PBEsol on HSE06 bands + SOC gives the lithium barium scandium antimonide LiBaScSb₂ [I4̄m2, no. 119] an electron mobility at 300 K (mean over directions) of 115.8 cm²/(V s), an electron mobility at 300 K (in the basal plane) of 89.60 cm²/(V s), an electron mobility at 300 K (along c) of 168.3 cm²/(V s), a hole mobility at 300 K (mean over directions) of 69.51 cm²/(V s), a hole mobility at 300 K (in the basal plane) of 53.66 cm²/(V s) and a hole mobility at 300 K (along c) of 101.2 cm²/(V s).

MACE-MPA-0 (machine-learned potential) gives Ca1 O2 Ru2 S4 [C2, no. 5] a formation energy of -0.8 eV/atom.

DFT (LDA) gives Ge1 O8 Zr3 [I4̄2m, no. 121] a calculated band gap of 4.0 eV.

HISS predicts that the Zr-V-Ru compound Zr₃VRu₄ [Im3̄m, no. 229] has a density of states within about 0.4 eV of the Fermi level of 0.209 states/eV per atom, a spin polarisation near the Fermi level of 2.75 %, a highest zone-centre vibration of the computed cell of 262.0 cm⁻¹, a largest spin moment on one atom of 1.978 μB and an energy of mixing from VRu and ZrRu in the Pm-3m structure of -81.13 meV/atom.

DFT-PBEsol gives the rhodium nickel arsenide RhNiAs [F4̄3m, no. 216] a formation energy of -0.3 eV/atom.

As measured, AgAlTe2 (I-42d) has a volume of 29.31 Å³/atom (diffraction). DFT-r2SCAN gives the silver aluminum telluride AgAlTe₂ [P4̄m2, no. 115] a volume of 31 Å³/atom.

In experiments on CdSiP2 (I-42d), the thermal conductivity is 13.6 W/(m K) (chalcopyrite, single crystal). PET-OMAD-S (machine-learned potential) predicts that CdSiP₂ chalcopyrite has a mean lattice thermal conductivity at 300 K of 10.71 W/(m K), a lattice thermal conductivity across the c axis at 300 K of 10.99 W/(m K), a lattice thermal conductivity along the c axis at 300 K of 10.17 W/(m K) and a mean lattice thermal conductivity at 300 K with a single isotope of each element of 11.02 W/(m K).

DFT-r2SCAN gives Ge [P4₃2₁2, no. 96] (+1.5% (001) biaxial strain) an energy relative to the unstrained cell of 4.901 meV/atom and a mean in-plane stress, positive in tension of 2.428 GPa.